With PBE, we obtain for a (110)-oriented MgHfN₂ surface in I4̄2d, tetragonal (d_slab = 8.6 Å) an ionization energy of 3.9 eV.

Calculations on a sheet of orthorhombic GeSe (thickness of 2 layers) with HSE06 yield a calculated band gap of 1.5 eV. When GeSe (Pnma) is measured, the band gap is 1.26 eV (nanostructure, 4 layers, diffuse reflectance).

Calculations on a neutral nitrogen vacancy (VN) (next to 2 Ge and 2 Si) in GeSi₂N₄ in Imma, orthorhombic (simulation box of 28 atoms) with GFN1-xTB (tight binding) yield a calculated widest gap near the Fermi level of 0.647 eV and a calculated gap between filled and empty levels of 0.000 eV.

Calculations on ordered Hf₀.₅Ti₀.₅Cl₄ in P2, monoclinic with PET-MAD-S 1.6+D3(BJ) (machine-learned potential) yield a formation energy of -2.0 eV/atom.

Calculations on Al₄BAs₅ in R3m, rhombohedral with PET-OMat-S (machine-learned potential) yield a volume of 22 Å³/atom.

Calculations on a sheet of Sn₃SiGeC₃ in P3m1, trigonal (1 layer thick) with vdW-DF2 (remark: doubtful: it includes the strain energy of another functional's geometry) yield a cleavage energy of 0.2 J/m2.

Calculations on neutral molybdenum on the sulfur site (MoS) (next to 2 Mo and 1 W) in a sheet of W₂MoS₆ (simulation box of 27 atoms) with PBEsol (remark: doubtful) yield an ionization energy of 5.1 eV.

Calculations on a neutral platinum vacancy (VPt) in half-Heusler MgPtSb in F4̄3m, cubic (simulation box of 24 atoms) with vdW-DF yield a density of states within about 0.4 eV of the Fermi level of 0.413 states/eV per atom.

Calculations on a (110)-oriented Mn₂NiAu surface in P4/mmm, tetragonal (d_slab = 8.3 Å) with PET-OMat-S (machine-learned potential) yield a surface energy of 1.4 J/m2.

With HSE06@PBE, we obtain for ordered Ga₀.₅Al₀.₅N in Pmn2₁, orthorhombic a calculated widest gap near the Fermi level of 4.273 eV and a calculated gap between filled and empty levels of 4.273 eV.

Calculations on a (101)-oriented ordered Sr₀.₅Ba₀.₅H₂ surface in P4/mmm, tetragonal (d_slab = 7.1 Å) with HSEsol yield a calculated smallest direct gap of 2.880 eV.

Calculations on a sheet of ScCl₃ in R3̄, rhombohedral (1 layer thick) with PET-OMat-S+D3(BJ) (machine-learned potential) yield a cleavage energy of 0.2 J/m2.

With MACE-MPA-0 (machine-learned potential), we obtain for a carbon dopant on a nitrogen site (CN) (next to 2 Hf and 4 Ti) in HfTi₅N₆ in P1̄, triclinic (site fraction 1/12) a substitution energy of 1.5 eV.

With LDA, we obtain for a vanadium dopant on a molybdenum site in ordered W₀.₅Mo₀.₅Se₂ in P3̄m1, trigonal (site fraction 1/6) (remark: doubtful) a net spin moment of the cell of 0.009 μB and a largest spin moment on one atom of 0.003 μB.

With LDA, we obtain for zinc-blende ZnS in F-43m a calculated band gap of 2.0 eV. As measured, it has a band gap of 3.6 eV (β, 0 K).

Calculations on cubic perovskite CaRbF₃ with PET-MAD-S 1.6+D3(BJ) (machine-learned potential) yield a volume of 17 Å³/atom. As measured, CaRbF3 (Pm-3m) has a volume of 17.56 Å³/atom (diffraction).

Calculations on a (100) film of MnFeB₂ (about 7 Å thick, orientation given in the ordered crystal's axes, with ruthenium in place of the outermost iron) with PBEsol yield a mean distance to the nearest neighbour of 1.941 Å, a height between the outermost atoms of 5.964 Å and a distance from a replaced site to the nearest atom of the rest of the film of 2.102 Å.

Calculations on Ga₃Al₃AsP₂Sb₃ in P31m, trigonal with PET-MAD-S 1.6+D3(BJ) (machine-learned potential) yield a formation energy of -0.4 eV/atom.

Calculations on a (112̄0)-oriented Co₂PBr surface in P6̄m2, hexagonal (d_slab = 6.5 Å) with PBEsol yield a density of states within about 0.2 eV of the Fermi level of 0.971 states/eV per atom.

With PBE, we obtain for a (112̄0)-oriented In₂GaAlN₄ surface in P3m1, trigonal (d_slab = 8.4 Å) a mean distance to the nearest neighbour of 1.955 Å, a distance between the film's outermost nuclei of 7.158 Å and a shortest distance between two atoms of 1.814 Å.

With PET-MAD-S 1.6 (machine-learned potential), we obtain for ZnSiN₂ in P3m1, trigonal an elastic constant C44 of 83.00 GPa.

With PBE+D3(BJ), we obtain for an antimony dopant on a selenium site (SbSe) (site 1 of 2) in Mo₂SSe₂Te in P3m1, trigonal (site fraction 1/8) a substitution energy of 1.8 eV.

Calculations on a neutral nitrogen interstitial (Nᵢ) in w-AlN (simulation box of 36 atoms) with RPBE yield a net spin moment of the cell of 1 μB and a largest spin moment on one atom of 0.583 μB.

With PET-MAD-S 1.6 (machine-learned potential), we obtain for the (100) surface of NbWO4 in Cmmm (14.0 Å film) a surface energy of 1.8 J/m2.

With Tersoff (force field), we obtain for ordered Si₀.₆₂₅Ge₀.₃₇₅ in P4̄3m, cubic an energy of mixing from Si and Ge in the Fd-3m structure of 7.872 meV/atom.

Calculations on the (110) surface of chalcopyrite CuInS2 in I-42d (9.7 Å film) with r2SCAN yield a surface energy of 0.5 J/m2.

Calculations on a (110)-oriented VN surface in F4̄3m, cubic (d_slab = 4.6 Å) with PBEsol yield a density of states within about 0.2 eV of the Fermi level of 0.910 states/eV per atom.

Calculations on the (11-20) surface of Hg3S2Te in P3m1 (6.4 Å film) with PET-OMAD-S+D3(BJ) (machine-learned potential) yield a surface energy of 0.4 J/m2.

Calculations on a sheet of In2Te5 in Cmc21 (1 layer) with r2SCAN+D4 yield a calculated band gap of 1.4 eV.

With PBE, we obtain for YScP₂O₈ in I4̄m2, tetragonal a transverse speed of sound in a polycrystal of 4.021 km/s and an elastic Debye temperature of 592.8 K.

With rSCAN, we obtain for Ge₇C in P4̄3m, cubic a calculated band gap of 0.0 eV.

With PBE, we obtain for a (101̄0)-oriented ScNbInC surface in P6₃mc, hexagonal (d_slab = 14.1 Å) a mean distance to the nearest neighbour of 2.399 Å, a distance between the film's outermost nuclei of 13.26 Å and a shortest distance between two atoms of 2.078 Å.